DFT results

## TaW3 (space group Immm), under biaxial strain of +1% in the (001) plane
EAM (force field) results
strain energy E_s: 4.816 meV/atom
mean biaxial stress (tension positive): 4.630 GPa

## Zr2Si2TeSe (space group P4mm), under biaxial strain of +2% in the (110) plane
PET-OMAD-S (machine-learned potential) results
V/N: 20.1 A^3/atom

## AgCu2Bi (space group Pmmn), at the lattice parameters of InCu2Bi
PET-OMat-S (machine-learned potential) results
remark: without LO-TO splitting
highest Γ-point phonon frequency: 208 cm⁻¹

## SrMgPdGe2 (space group I-4m2), [100]–[001] shear strain: +1.5%
HSE results
remark: without LO-TO splitting
highest Γ-point phonon frequency: 280 cm⁻¹

## Sc3Pd2Au (space group P4/mmm), at the lattice parameters of Sc3Pd2Ni
r2SCAN+rVV10 results
density of states within about 0.2 eV of the Fermi energy: 0.633 states/eV per atom

## Be2Cd3Te5 (space group I-4m2)
r²SCAN results
static k value: 10.2

## CsC2 (space group I4/mmm)
GGA-PBEsol results
in-plane ρ_0 × λ (⊥ c): 1119 10⁻¹⁶ Ω m²
ρ_0λ along c: 7.554 10⁻¹⁶ Ω m²

## wurtzite MgS (space group P63mc)
PET-OMAD-S (machine-learned potential) results
V/N: 22.5 A^3/atom
experiment: MgS (Fm-3m): volume 17.61 Å³/atom (diffraction)